First-principles data

SevenNet-0 (machine-learned potential) gives IrCuAl2 (P3m1) a polycrystalline shear modulus in the Voigt-Reuss-Hill approximation of 34.14 GPa, an E<sub>Hill</sub> of 93.41 GPa, a single-crystal elastic constant C11 of 141.9 GPa, a single-crystal elastic constant C12 of 84.04 GPa, a single-crystal elastic constant C13 of 109.9 GPa and a single-crystal elastic constant C33 of 214.5 GPa.

MS2 predicts that Li<sub>2</sub>PbPBi (P4mm, no. 99) has an average volume per atom of 24.0 Å³/atom.

PBE gives RuNb<sub>2</sub>N<sub>3</sub> (I4/mmm, no. 139) an electronic DOS in a window of about ±0.2 eV centered on the Fermi energy of 0.505 states/eV per atom.

PBE0@PBE gives a sheet of AlBAs2 an IP of 5.79 eV.

rSCAN gives NbAg (Pm-3m, no. 221) an electronic DOS in a window of about ±0.2 eV centered on the Fermi energy of 0.736 states/eV per atom and a mean Fermi velocity ⟨v<sub>F</sub>⟩ of 3.541 10⁵ m/s.

AM05 predicts that Ru<sub>2</sub>FePb (Fm-3m, no. 225) has a net magnetization of 1.05 μB/atom.

PBEsol gives YAlN<sub>2</sub> (P3m1, no. 156) an average volume per atom of 14.1 Å³/atom.

EAM (force field) gives WMo<sub>2</sub> (P-3m1, no. 164) (+1% (0001) biaxial strain) (remark: without LO-TO splitting) a top zone-centre optical mode of 247 cm⁻¹.

WC gives GaAlTe<sub>3</sub> (Cm, no. 8) (remark: doubtful: it includes the strain energy of another functional's geometry) a formation enthalpy of -0.26 eV/atom.

PBEsol predicts that AuCuIn<sub>2</sub>O<sub>4</sub> (C2/m, no. 12) (-2.4% strain applied along the [100] axis) has a maximum distance from In to its first-shell neighbors of 2.188 Å and an average Poisson strain of 1.077 %.

PBE predicts that a two-dimensional crystal of Ta<sub>4</sub>MoS<sub>10</sub> has an a of 3.311 Å, a cell length b of 28.73 Å, an avg. NN distance r<sub>NN</sub> of 2.458 Å, a height difference Δz between the highest and lowest atoms of 3.157 Å, a shortest S–neighbor distance in the first coordination shell of 2.427 Å and a maximum distance from S to its first-shell neighbors of 2.498 Å.

r2SCAN gives HfZrGe<sub>2</sub>O<sub>8</sub> (C222, no. 21) (with the lattice vectors of HfZrTi<sub>2</sub>O<sub>8</sub>) a calculated direct gap E<sub>g</sub>,dir of 3.157 eV.

PBEsol gives beta-titanium a DOS(E<sub>F</sub>) of 2.058 states/eV per atom and a mean Fermi velocity ⟨v<sub>F</sub>⟩ of 3.139 10⁵ m/s.

PBEsol predicts that Ni<sub>3</sub>O<sub>4</sub> (Fd-3m, no. 227) (+2% (001) biaxial strain) has an average volume per atom of 9.3 Å³/atom.

PBEsol gives Ga<sub>2</sub>AlP<sub>2</sub>N (P3m1, no. 156) (-0.5% (11-20) biaxial strain) an a of 3.633 Å, a cell parameter along the c axis of 8.861 Å, a density of 3.955 g/cm³, an avg. NN distance r<sub>NN</sub> of 2.127 Å, a shortest N–neighbor distance in the first coordination shell of 1.880 Å and a maximum distance from N to its first-shell neighbors of 1.880 Å.

optB88-vdW gives SnSiC<sub>2</sub> (R3m, no. 160) an average volume per atom of 13.7 Å³/atom.

r2SCAN predicts that a two-dimensional crystal of PbBi<sub>2</sub>Te<sub>4</sub> has an electron affinity of 4.33 eV.

PBE gives Mn<sub>3</sub>SnC (Pm-3m, no. 221) (+2% (001) biaxial strain, out-of-plane dimension fixed) an electronic DOS in a window of about ±0.2 eV centered on the Fermi energy of 0.892 states/eV per atom, a spin polarisation near the Fermi level of -28.06 %, a maximum site-projected spin moment of 1.249 Bohr magnetons, an elastic strain energy of 14.34 meV/atom and an avg. in-plane stress (+ = tension) of 9.086 GPa. In the lab, unstrained Mn3SnC (cubic antiperovskite, Pm-3m) shows an ordered moment of 2.5 μB (for Mn, 6 K, neutron powder diffraction).

PBE predicts that LaWAs<sub>3</sub> (R-3c, no. 167) (remark: doubtful: it includes the strain energy of another functional's geometry) has a formation enthalpy of -0.34 eV/atom.

r2SCAN gives Ge<sub>2</sub>ScSbTe<sub>5</sub> (Cm, no. 8) a density of 5.678 g/cm³, an avg. NN distance r<sub>NN</sub> of 2.798 Å, an a of 13.43 Å, a cell length b of 5.999 Å, a cell parameter along the c axis of 9.481 Å and an angle between the a and c axes of the conventional cell of 133.3 deg.

RPBE predicts that InGa<sub>3</sub>As<sub>4</sub> (P-43m, no. 215) (remark: doubtful) has an empirical-model Hv of 4.193 GPa, a longitudinal wave speed c<sub>L</sub> in a polycrystal of 4.216 km/s, a transverse wave speed c<sub>T</sub> in a polycrystalline solid of 2.362 km/s and a Debye characteristic temperature from elastic data of 264.2 K.

MACE-MPA-0 (machine-learned potential) predicts that ScGa<sub>2</sub>AlO<sub>6</sub> (R3, no. 146) (remark: without LO-TO splitting) has a top zone-centre optical mode of 657 cm⁻¹.

PET-OMat-S (machine-learned potential) predicts that delta-tungsten mononitride has a single-crystal elastic constant C44 of 87.30 GPa.

PBEsol gives TaNbC<sub>2</sub> (R-3m, no. 166) (+0.75% strain applied along the [0001] axis) a lowest optical-branch frequency at the BZ center (negative for an imaginary mode) of 102.7 cm⁻¹.